* fcc Pb: PET-OMAD-S (machine-learned potential) average volume per atom 30 Å³ per atom [experiment: volume = 30.32 Å³/atom (diffraction)]
* VSnSe$_2$Te$_2$ [P3m1, trigonal]: rVV10 average volume per atom 27 Å³ per atom
* Cu$_2$BaGeS$_3$Se [P1, triclinic]: r2SCAN+D3(BJ) average volume per atom 22 Å³ per atom
* Ti$_2$ZrHfSi$_4$ [Pm, monoclinic]: PET-OMat-S (machine-learned potential) average volume per atom 16 Å³ per atom
* Bi$_4$CdZnSr$_4$ [Cm, monoclinic], (001)-plane biaxial strain: +1.2%: r2SCAN average volume per atom 35 Å³ per atom
* CdI$_2$Cl [C2, monoclinic]: PBEsol average volume per atom 40 Å³ per atom
* Al2NP [Cm], -2% uniaxial strain along [100]: r2SCAN average volume per atom 15 Å³ per atom
* BaMn2Bi2 [I4/mmm], at 0.5 GPa: MACE-MPA-0 (machine-learned potential) average volume per atom 28 Å³ per atom
* Pb$_6$S$_5$ [C2/m, monoclinic], (001)-plane biaxial strain: -1%: r2SCAN average volume per atom 28 Å³ per atom
* AlW$_3$Ti$_4$ [Pmmm, orthorhombic]: MACE-MPA-0 (machine-learned potential) average volume per atom 16 Å³ per atom
* Ta4Nb4NiPd3 [I4mm], at 6 GPa: r2SCAN+SOC average volume per atom 16 Å³ per atom
* AsP$_5$ [Cm, monoclinic]: vdW-DF3-opt2 average volume per atom 20 Å³ per atom
* AlGa$_4$InNP$_5$ [Cm, monoclinic]: LDA average volume per atom 19 Å³ per atom
* CoFeTaSi [F$\bar{4}$3m, cubic]: HISS average volume per atom 12 Å³ per atom
* Cu$_5$Si [P$\bar{6}$2m, hexagonal], -1% [11$\bar{2}$0] uniaxial strain: PET-MAD-S 1.6 (machine-learned potential) average volume per atom 11 Å³ per atom
* NbGaPb$_2$O$_6$ [I4/m, tetragonal]: r2SCAN average volume per atom 13 Å³ per atom